Computed values

| Formula | Symmetry | System | Theory | Remark | Result | expt. |
|---|---|---|---|---|---|---|
| LaLuO2 | #166 | - | DFT-PBEsol | - | D(E) averaged from about 0.2 eV below to about 0.2 eV above EF 0.259 states/eV per atom; Voigt–Reuss–Hill shear modulus 98.30 GPa; VRH Young's modulus 238.4 GPa; elastic constant C11 278.4 GPa; elastic constant C12 67.51 GPa; elastic constant C13 84.42 GPa | - |
| ErAuCu4 | F-43m | - | DFT-r2SCAN | - | D(E) averaged from about 0.2 eV below to about 0.2 eV above EF 0.676 states/eV per atom; spin polarization near the Fermi level -17.77 %; largest atomic spin magnetic moment 2.918 μ_B | - |
| zinc monoselenide | - | -3% uniaxial strain along [111] | GAM | - | total energy per atom referenced to zero strain 6.265 meV/atom; axial stress under uniaxial loading (tensile positive) -2.585 GPa | - |
| B3 magnesium telluride | - | - | DFT-PBEsol | without LO-TO splitting | maximum zone-center phonon frequency (no LO-TO splitting) 238 cm⁻¹ | MgTe (phase not stated): zone-centre TO phonon = 235 cm⁻¹ (300 K, Raman spectroscopy) |
| PdRuTi4 | #123 | -3% biaxial strain in the (001) plane | DFT-r2SCAN | - | total energy per atom referenced to zero strain 23.32 meV/atom; average in-plane stress (tensile positive) -7.005 GPa | - |
| barium aluminum niobate | #123 | - | DFT-PBEsol | - | θD from elastic constants 587.2 K | - |
| In4GaAsSb4 | Imm2 | +2.4% biaxial strain in the (001) plane, other dimensions held | DFT-r2SCAN | - | wavenumber of the lowest-lying optical phonon at the Brillouin zone centre (negative if imaginary) 37.52 cm⁻¹ | - |
| MoTe2 | P-6m2 | - | rVV10 | without LO-TO splitting | maximum zone-center phonon frequency (no LO-TO splitting) 273 cm⁻¹ | MoTe2 (P63/mmc): highest zone-centre phonon = 290 cm⁻¹ (micro-Raman) |
| SnCdCu2S2Te2 | #42 | at 1 GPa | DFT-PBEsol | - | mean atomic volume 24 A^3/atom | - |
| GaCuHf | #71 | - | DFT-HSE06 | - | calculated band gap Eg 0.0 eV | - |
| Ag2HgGeTe2Se2 | C2 | - | mBJ | - | calculated band gap Eg 0.4 eV | - |
| InScO3 | #194 | - | DFT-r2SCAN | without LO-TO splitting | maximum zone-center phonon frequency (no LO-TO splitting) 648 cm⁻¹ | - |
| Ti2Zr2SiGe | #74 | - | r²SCAN+D3(BJ) | - | D(E) averaged from about 0.4 eV below to about 0.4 eV above EF 0.764 states/eV per atom; enthalpy of mixing ΔH_mix from the P4/nmm end members ZrTiSi and ZrTiGe 0.456 meV/atom | - |
| PbCd5SSe5 | #146 | - | DFT-r2SCAN | - | D_calc 5.563 g cm⁻³; ⟨dNN⟩ 2.644 Å; a 7.645 Å; cell parameter along the c axis 21.17 Å; average Pb-site bond length (4 nearest neighbors) 2.920 Å | - |
| FeRuTiGe | #216 | -1.5% uniaxial strain along [001] | DFT-r2SCAN | - | total energy per atom referenced to zero strain 3.151 meV/atom; axial stress under uniaxial loading (tensile positive) -5.285 GPa | - |
| NbNi5 | F-43m | at 2 GPa | DFT-HSE06 | - | calculated band gap Eg 0.0 eV | - |